## P1 Sb1 Ti2 (P63/mmc), -2% uniaxial deformation along [11-20]
HSE12s results
atomic volume: 17.4 Å3/atom

## Br6 Pd1 Te2 (P-1)
rVV10 results
atomic volume: 33.2 Å3/atom

## K1 O1 Tl1 (C2/m), -1.2% uniaxial deformation along [010]
PET-OMat-S (machine-learned potential) results
atomic volume: 24.8 Å3/atom
experiment: unstrained K1 O1 Tl1 (C2/m): volume = 23.41 Å³/atom (diffraction)

## Cd4HgSe5 (I-4)
r²SCAN results
ΔHf: -0.65 eV/atom